First-principles data

optPBE-vdW run on Ca2AgBiSe4 in P2/m (remark: doubtful) finished: electron effective mass m* = 0.26 m₀
SevenNet-0 (machine-learned potential) run on isoferroplatinum (FePt3), +0.8% biaxial strain parallel to (001) (remark: not the ground state) finished: total energy per atom referenced to zero strain = 0.981 meV atom⁻¹, half-trace of the in-plane stress tensor (compression negative) = 1.332 GPa
SevenNet-0 (machine-learned potential) run on BaO6SnV2 in P4/mmm finished: volume per atom = 12.4 A^3/atom
hybrid DFT (HSE06) run on thortveitite-type indium digermanate, +3% [001]/[010] shear strain finished: computed VBM–CBM gap = 3.88 eV; vs measured: unstrained In2Ge2O7 (C2/m): band gap 4.43 eV
PET-OMat-S (machine-learned potential) run on CdZn2HgSe3Te in Cm, Cm order with 67% unlike pairs finished: volume per atom = 28.3 A^3/atom
DFT (PBEsol) run on C2N4Si in Pn-3m finished: computed minimum direct energy gap = 4.231 eV
DD-r2SCANH run on carbon bisulfide in P42/mnm finished: computed VBM–CBM gap = 5.78 eV
DFT (PBEsol) run on beta-caesium lead bromide, +2.4% (001) biaxial strain, out-of-plane dimension fixed finished: hole effective mass m_h* harmonically averaged over directions = 0.200 m₀, total energy per atom referenced to zero strain = 5.398 meV atom⁻¹, half-trace of the in-plane stress tensor (compression negative) = 0.910 GPa; vs measured: unstrained CsPbBr3 (Pnma): hole mass 0.26 m_e (angle-resolved photoelectron spectroscopy)
DFT (r2SCAN) run on CCd2Ti6 in Fm-3m, at the lattice parameters of Ti6Al2C finished: mean nearest-neighbour distance = 2.266 Å, mean distance between the cadmium site and the 12 closest atoms = 2.911 Å
hybrid DFT (HSE06) run on Ag2CsP in I41/amd finished: computed VBM–CBM gap = 1.74 eV
DFT (PBEsol) run on IrMo in Pnma (remark: doubtful: two programs disagree under PBEsol) finished: optical constant n at 589 nm = 4.634, imaginary part of the refractive index at 589 nm = 3.796, imaginary part of the refractive index at 193 nm = 2.915
BEEF-vdW run on MnS4Sn in P2/m, in the ferromagnetic phase finished: magnetization M = 0.49 μB/atom
hybrid DFT (HSE06) run on CrF6Mg in R-3 finished: maximum atom-resolved spin moment = 1.928 Bohr magnetons
hybrid DFT (HSE06) run on Hg3MgS4 in R3m finished: formation enthalpy = -0.54 eV per atom
DFT (PBEsol) run on PdAu5Ni4 in Cmmm finished: bulk modulus B_0 = 191 GPa
PET-OMAD-S (machine-learned potential) run on Ta4ZnGaC2 in P-6m2 (remark: without LO-TO splitting) finished: maximum zone-center phonon frequency (no LO-TO splitting) = 685 cm-1
hybrid DFT (HSE06) run on CuCrO2 in P63/mmc, +1.5% biaxial strain in the (0001) plane, other dimensions held finished: computed VBM–CBM gap = 3.02 eV; vs measured: unstrained CuCrO2 (R-3m): band gap 3.2 eV
DFT (r2SCAN) run on MgMoO4 in P4/nbm finished: ρ = 4.785 g/cm3, mean nearest-neighbour distance = 1.873 Å, lattice parameter a = 5.172 Å, c-axis lattice parameter = 4.781 Å, mean distance between the magnesium site and the 8 closest atoms = 2.246 Å
MACE-MPA-0 (machine-learned potential) run on Eu3SnTe5Zn in R3m, +3% (0001) biaxial strain, out-of-plane dimension fixed finished: total energy per atom referenced to zero strain = 14.29 meV atom⁻¹, half-trace of the in-plane stress tensor (compression negative) = 2.234 GPa
TPSSh run on sulfur(VI) oxide in P-421c finished: computed minimum direct energy gap = 6.971 eV, median optical excitation energy = 12.46 eV
MS0 run on BLiSe2 in I-42d, under uniaxial strain of -1.5% in the [001] direction, other dimensions fixed finished: hole effective mass m_h* harmonically averaged over directions = 0.410 m₀, median optical excitation energy = 6.791 eV, total energy per atom referenced to zero strain = 1.174 meV atom⁻¹, uniaxial stress (tension positive) = -1.226 GPa
vdW-DF run on Nb2NiTa3 in Cmmm finished: computed VBM–CBM gap = 0.00 eV
hybrid DFT (HSE06) run on As3B2Ga2Sb in P3m1 finished: softest optical mode frequency at q = 0 (negative if unstable) = 42.61 cm-1
DFT (r2SCAN) run on AgCu6Ni in P2/m, under an applied pressure of 5 GPa finished: maximum first-shell bond length around copper = 2.648 Å, volume change = -2.895 %